AM05 gives spinel NiCr2O4 (Fd-3m) a rigidity modulus μ of the isotropic aggregate of 42.5 GPa, a polycrystalline Young's modulus E of 119 GPa, a Poisson's ratio of a randomly oriented polycrystal of 0.397, an elastic tensor component C11 of 234 GPa, an elastic tensor component C12 of 172 GPa and an elastic tensor component C13 of 172 GPa. In the lab, it shows a C11 of 252 GPa (spinel) and a C12 of 140 GPa (spinel).

r2SCAN gives PbHfO3 (Pbam) a cohesive energy E_coh of 6.30 eV atom⁻¹.

HSE06 gives alpha-SnS (Pnma) an a-axis lattice constant of 11.372 Å, a lattice parameter b of 3.957 Å and a c-axis length of 4.493 Å. In the lab, it shows a = 3.98, b = 4.33, c = 11.18 Å (orthorhombic layered, on the paper's own axes).

HSE06+D3 gives BaNd2ZnO5 (I4/mcm) an enthalpy of formation of -2.98 eV atom⁻¹.

r2SCAN gives GdPd (Cmcm) a magnetic moment per atom of 3.71 Bohr magnetons per atom.

vdW-DF3-opt2 predicts that cubic perovskite BaZrO3 (remark: the highest polar mode's) has a TO phonon wavenumber at the Brillouin zone centre of 504 1/cm.

r2SCAN+D4 predicts that cubic Na2S has a B0 of 31 GPa. When it is measured, the bulk modulus is 49.4 GPa (antifluorite, isothermal, literature value used as model input).

vdW-DF3-opt2 predicts that β-AgI (P63mc) has an a-axis lattice constant of 4.611 Å and a c-axis length of 7.554 Å. When it is measured, a = 4.599, c = 7.52 Å (β (wurtzite), 296 K, neutron diffraction).

r2SCAN+D4 predicts that Cr2N (P-31m) has an a-axis lattice constant of 4.833 Å and a c-axis length of 4.519 Å. Experiment gives Cr2N (P-31m) a = 4.8, c = 4.472 Å (N sites partially disordered).

PBE predicts that alpha-GeSe (Pnma) has an enthalpy of formation of -0.23 eV atom⁻¹. When GeSe (Pnma) is measured, the formation enthalpy is -50.3 kJ/mol (298.15 K, fluorine combustion calorimetry).

revPBE+D3 gives Mg3Sb2 (P-3m1) an a-axis lattice constant of 4.487 Å and a c-axis length of 7.080 Å. In experiments on it, a = 4.582, c = 7.244 Å (hexagonal).

r2SCAN gives GdAlO3 perovskite an enthalpy of formation of -3.59 eV atom⁻¹. In the lab, it shows a formation enthalpy of -1785 kJ/mol (perovskite, 298 K).

r2SCAN with independent particles and HSE06's gap, where absorption reaches 1 per μm gives orthorhombic InVO4 (on the r2SCAN structure) a computed optical band gap of 4.97 eV.

r2SCANh gives CdI2-type TiTe2 a magnetic moment per atom of 0.00 Bohr magnetons per atom.

r2SCAN0 gives B1 RbCl an a-axis lattice constant of 6.599 Å. In the lab, RbCl (Fm-3m) shows a = 6.54 Å (rock salt, 298 K).

LC-ωPBE gives In(OH)3 (R-3) (on the r2SCAN structure) a computed band gap Eg of 10.22 eV. Experiment gives In(OH)3 (Im-3) a band gap of 5.17 eV.

revPBE gives CeSn3 (Pm-3m) an a-axis lattice constant of 4.756 Å. In the lab, CeSn3 (Pm-3m) shows a = 4.72 Å (cubic).

r2SCAN+U gives wolframite-type MnMoO4 a mean atomic volume of 11.4 Å^3/atom. In experiments on MnMoO4 (C2/m), the volume is 14.23 Å³/atom (diffraction).

optB88-vdW gives EuB6 (Pm-3m) a magnetic moment per atom of 0.98 Bohr magnetons per atom. As measured, it has a net moment of 1 μB/atom.

AM05 predicts that EuIr2Si2 (I4/mmm) has a mean atomic volume of 16.6 Å^3/atom. Measurements on EuIr2Si2 (I4/mmm) find a volume of 16.78 Å³/atom (diffraction).

PBE+D3 gives Re2Al (I4/mmm) a mean atomic volume of 14.1 Å^3/atom.

PBE gives LBO (LiB3O5) (Pna21) an enthalpy of formation of -2.41 eV atom⁻¹. As measured, LiB3O5 (Pna21) has a formation enthalpy of -2335.9 kJ/mol (orthorhombic, 298 K).

HSE06+D3 predicts that IrS2 (Pnma) has an enthalpy of formation of -0.60 eV atom⁻¹. Measurements on IrS2 (Pnma) find a formation enthalpy of -138 kJ/mol.

BLYP gives chalcopyrite CuGaS2 (I-42d) a B0 of 62 GPa. As measured, it has a bulk modulus of 94 GPa (chalcopyrite).

GLLB-SC gives HgIn2Se4 (I-4) (on the r2SCAN+rVV10 structure) a computed band gap Eg of 1.41 eV. Experimentally, HgIn2Se4 (I-4) has a band gap of 1.58 eV (experimental column of Table 2).

r2SCAN predicts that tetragonal Ta5Si3 has an a-axis lattice constant of 6.528 Å and a c-axis length of 11.855 Å. In experiments on Ta5Si3 (I4/mcm), a = 6.516 Å (T2, tetragonal).

BLYP predicts that Ca2CuO3 (Immm) has a mean atomic volume of 13.2 Å^3/atom. Experimentally, it has a volume of 12.56 Å³/atom (diffraction).

SCAN gives CaMgSi2O6 diopside an enthalpy of formation of -3.22 eV atom⁻¹. In the lab, CaMgSi2O6 (C2/c) shows a formation enthalpy of -3202 kJ/mol (powder, 298.15 K, mean of solution-calorimetry and phase-equilibrium determinations).

revPBE predicts that orthorhombic perovskite NaOsO3 has a rigidity modulus μ of the isotropic aggregate of 87.8 GPa, a polycrystalline Young's modulus E of 219 GPa, a Poisson's ratio of a randomly oriented polycrystal of 0.249, an elastic tensor component C11 of 256 GPa, an elastic tensor component C12 of 67.2 GPa and an elastic tensor component C13 of 123 GPa.

r2SCAN predicts that ZnAs (Pbca) has a mean atomic volume of 19.4 Å^3/atom. Measurements on it find a volume of 19.46 Å³/atom (100 K, diffraction).

MS2 predicts that TlAsSe2 (P21/c) has an a-axis lattice constant of 6.298 Å, a lattice parameter b of 23.835 Å, a c-axis length of 12.503 Å and a β of 108.50 degrees.

r2SCAN+rVV10 with independent particles and HSE06's gap, where absorption reaches 1 per μm predicts that trigonal Cs3Bi2Br9 (on the r2SCAN+rVV10 structure) has a computed optical band gap of 3.19 eV. In the lab, it shows an optical gap of 2.84 eV (at the exciton peak, at room temperature, by spectroscopic ellipsometry, on a single crystal).